First-principles data

CuO (P42/mmc), Pd substituting for Cu, 12.5% Pd; PBEsol; density of electronic states g(E) within roughly 0.4 eV on either side of the Fermi level 0.553 states/eV per atom
RuCa<sub>3</sub>O<sub>6</sub> (R-3, rhombohedral), neutral O vacancy (site 1 of 2), 40 atoms per supercell; AM05; total spin moment m<sub>s</sub> of the cell 10 μB; largest single-site spin moment (m<sub>max</sub>) 1.661 μB
full-Heusler HfNi2Sn (Fm-3m), (110) surface, 8.8 Å film; HSE06; calculated E<sub>g</sub> 0.00 eV [expt.: bulk HfNi2Sn (Heusler, Fm-3m): band gap 0 eV (a metal, no gap)]
BeO (beryllia) (P6<sub>3</sub>/m, hexagonal), neutral O vacancy, 36 atoms per supercell; revPBE0; calculated largest eigenvalue gap in the neighborhood of the Fermi level 5.948 eV; calculated E<sub>LUMO</sub> − E<sub>HOMO</sub> 5.948 eV [expt.: undoped BeO (wurtzite, P63mc): band gap 10.59 eV]
beta-magnesium molybdate, P substitutional on Mg (site 1 of 2), x_P = 25%; HSE06 (remark: doubtful: two programs disagree under PBEsol); largest single-site spin moment (m<sub>max</sub>) 0.454 μB
Au<sub>4</sub>NiY<sub>5</sub>(110) slab (P4/mmm, tetragonal), thickness t = 7.5 Å; r2SCAN; density of electronic states g(E) within roughly 0.2 eV on either side of the Fermi level 0.815 states/eV per atom
TaW5As6 (Amm2); HSE06 (remark: doubtful: it includes the strain energy of another functional's geometry); ΔH<sub>mix</sub> relative to WAs (Cmcm) and TaAs (Cmcm) 11.54 meV per atom
CuRh<sub>5</sub>(110) slab (C2/m, monoclinic), thickness t = 6.8 Å; r2SCAN; E<sub>vac</sub> − E<sub>F</sub> 4.55 eV
ZnAl3 (C2/m); r2SCAN; V/N 15.6 Å³/atom
Ga<sub>3</sub>ZnCa, (100) surface slab, thickness ≈ 8 Å, Eu substituted for the outermost Ca; PBEsol (remark: doubtful); density of electronic states g(E) within roughly 0.2 eV on either side of the Fermi level 0.804 states/eV per atom
A15 trivanadium silicide (Pm-3n, cubic); r2SCAN; V/N 12.8 Å³/atom [expt.: volume 13.24 Å³/atom (diffraction)]
InNbTi<sub>2</sub> (Fm-3m, cubic), Zn substitutional on In, sublattice concentration 1/8; HSE06; energy of substitution 0.55 eV
AlMnTe<sub>4</sub> (P2/m, monoclinic); r2SCAN+rVV10; V/N 26.9 Å³/atom
ordered AgCl<sub>0.5</sub>Br<sub>0.5</sub>(010) slab (Fmm2, orthorhombic), thickness t = 11.8 Å; LAK; VBM depth below vacuum 6.41 eV
Ca2Pt3CuGa4 (P-4m2), Au substituting for Cu, 1 in 4; HSE06; energy of substitution -0.43 eV
Au3Cu (Pmmm); MS-PBEl; density of electronic states g(E) within roughly 0.2 eV on either side of the Fermi level 0.283 states/eV per atom; average Fermi velocity 10.47 10⁵ m/s
trigonal In4GaAlSb6 (P3m1); PBEsol; compression modulus 45 GPa
Au<sub>3</sub>BaSi (P2<sub>1</sub>/m, monoclinic), As substitutional on Si, sublattice concentration 1/6; r2SCAN; energy of substitution 0.19 eV
Al<sub>4</sub>NiCo<sub>2</sub>Rh(10-10) slab (R-3m, rhombohedral), thickness t = 3.5 Å; PBEsol; magnetic moment per atom 0.02 Bohr magnetons per atom
Gd<sub>2</sub>Ge<sub>2</sub>O<sub>7</sub> (gadolinium digermanate) (C2/m, monoclinic), (110) slab, thickness t = 16.6 Å; r2SCAN; VBM depth below vacuum 6.57 eV
beta-molybdenum digermanide; mBEEF; calculated E<sub>g</sub> 0.00 eV [expt.: MoGe2 (phase not stated): band gap 0 eV (metallic, no gap)]
SnCo<sub>8</sub>Ta<sub>3</sub> (R3m, rhombohedral); PBEsol+DMFT; largest long-lived d-shell local moment in the paramagnetic state 0.303 μB; largest instantaneous d-electron local moment 1.476 μB; quasiparticle mass enhancement factor m*/m<sub>b</sub> 1.444
Te (tellurium) (Pm-3m, cubic), (001) slab, thickness t = 16.2 Å; HSE06 (remark: doubtful: it includes the strain energy of another functional's geometry); γ<sub>surf</sub> 0.17 J m-2
L10 IrNb, Re substitutional on Ir, sublattice concentration 1/16; r2SCAN; energy of substitution 1.68 eV
La2PtAl (R3m), Sn substituting for Al, 1 in 8; AM05 (remark: doubtful: it includes the strain energy of another functional's geometry); energy of substitution -0.32 eV
ordered Y<sub>3</sub>As<sub>0.5</sub>Sb<sub>1.5</sub>Bi (C2, monoclinic); PBEsol; density of electronic states g(E) within roughly 0.4 eV on either side of the Fermi level 0.177 states/eV per atom; ΔH<sub>mix</sub> relative to Y<sub>6</sub>AsSb<sub>5</sub> (C2/m) and Y<sub>6</sub>AsBi<sub>5</sub> (C2/m) 1.864 meV per atom
Nb3TiC2Ge2 (P3m1); PBEsol; elastic stiffness c33 278.8 GPa; elastic stiffness c44 157.9 GPa; Poisson's ratio ν<sub>H</sub> in the Hill approximation 0.298; polycrystalline longitudinal elastic wave velocity v<sub>l</sub> 6.497 km s⁻¹; speed of sound (shear waves, polycrystal) 3.485 km s⁻¹; Θ<sub>D</sub> (elastic) 483.2 K
AlTaN<sub>2</sub> (P3m1, trigonal); TASK; density of electronic states g(E) within roughly 0.2 eV on either side of the Fermi level 0.444 states/eV per atom; average Fermi velocity 2.895 10⁵ m/s
InCd<sub>2</sub>NaS<sub>4</sub>(100) slab (I-42m, tetragonal), thickness t = 6.0 Å; HSE06; average nearest-neighbour interatomic distance 2.463 Å; slab thickness d between the centres of the outermost atoms 5.791 Å; min. internuclear distance 2.400 Å
Mg4SnTeSe4 (Cm); r2SCAN; electron effective mass 0.88 m₀
rhombohedral bismuth triselenide (R-3m, rhombohedral), Ti substitutional on Bi, sublattice concentration 1/14; rVV10 (remark: doubtful); total spin moment m<sub>s</sub> of the cell 0.500 μB; largest single-site spin moment (m<sub>max</sub>) 0.439 μB
Sn<sub>3</sub>In<sub>5</sub>Cu<sub>4</sub> (I-42m, tetragonal); PBEsol; V/N 20.8 Å³/atom